Formula & Space group & Case & Functional & Result & measured \\
\hline
CrB-type YSi (100) & Cmcm & 6.4 Å film & PBE & density of states within about 0.2 eV of the Fermi energy 0.986 states/eV per atom & - \\
ordered AlP$_{0.5}$Sb$_{0.5}$ (11$\bar{2}$0) & R3m & 6.2 Å film & PBE & EA 5.0 eV & - \\
anti-CdI2-type Ta$_2$C & - & - & PBEsol & V/N 14 Å³/atom & volume = 13.77 Å³/atom (293 K, diffraction) \\
ordered InP$_{0.5}$As$_{0.5}$ & P$\bar{4}$m2 & neutral In-on-As antisite (InAs), 32-atom cell, from the pure elements & PET-OMat-S (machine-learned potential) & E$_{form}$ 2.1 eV & - \\